| compound | symmetry | case | theory | result | measured |
|---|---|---|---|---|---|
| GaSbO4 | P-421m | - | DFT (r2SCAN) | ΔH_f -1.80 eV atom⁻¹ | - |
| bismuth oxyiodate (BiO(IO3)) | Pca2_1 | - | DFT (r2SCAN) | average volume per atom 15.1 Å3/atom | volume = 14.96 Å³/atom (296 K, diffraction) |
| NbAlAs (niobium aluminum arsenide) | P4/nmm | - | DFT (r2SCAN) | average volume per atom 17.4 Å3/atom | - |
| Pr4Sc3Rh5O18 (praseodymium scandium rhodium oxide) | P2_1 | - | DFT (r2SCAN) | static ε_r 18.1 | - |
| BiSbS2I2 | Pmc2_1 | - | r2SCAN+rVV10 | magnetization M 0.00 μB per atom | - |
| Heusler LuPd2In | - | - | DFT (r2SCAN) | ρ(300 K) for 8 nm × 8 nm wire from r2SCAN 24.7 μΩ-cm | - |
| Y5GaGe2 (yttrium gallium germanide) | Cmcm | - | r2SCAN, from the Fermi surface | average plasma frequency ω_p 0.92 eV | - |
| CaNi2Si (calcium nickel silicide) | P6_3/mmc | - | DFT (r2SCAN) | current spin polarisation (positive for majority spin) 0.0 %; lowest plasma frequency ω_p along any direction 2.60 eV; maximum plasma frequency over all directions 6.49 eV; ρ_0λ 10.2 10⁻¹⁶ Ω m²; minimum ρλ over the transport axes 7.5 10⁻¹⁶ Ω m²; resistivity times electron mean free path along the axis where the product is largest 37.1 10⁻¹⁶ Ω m² | - |
| platinum dibismuthide (PtBi2) | P-3m1 | - | r2SCAN+rVV10 | average volume per atom 26.5 Å3/atom | PtBi2 (Pa-3): volume = 25.09 Å³/atom (diffraction) |
| lithium aluminum hydride (LiAlH4) | P2_1/c | - | DFT (r2SCAN) | average volume per atom 8.4 Å3/atom | - |
| AgWSbO6 | Ima2 | - | DFT (r2SCAN) | magnetization M 0.00 μB per atom | - |
| CaPt3P (calcium platinum phosphide) | P4mm | - | DFT (r2SCAN) | average volume per atom 17.5 Å3/atom | - |
| Hf2BiS | P-6m2 | - | DFT (r2SCAN) | ΔH_f -0.78 eV atom⁻¹ | - |
| gallium fluoride (GaF3) | Pm-3m | - | r2SCAN, of the electrons alone, at long wavelengths | refraction index 1.435; Δn 0.000 | GaF3 (R-3c): refractive index = 1.457 (at 589 nm) |
| LiAlSi3 (lithium aluminum silicide) | P3m1 | - | DFT (r2SCAN) | average volume per atom 18.4 Å3/atom | - |
| intermetallic LuRh7 | Fm-3m | wavelength: 633, thickness: 10 | PBEsol, from the optical spectrum | Drude plasma energy ħω_p 6.72 eV | - |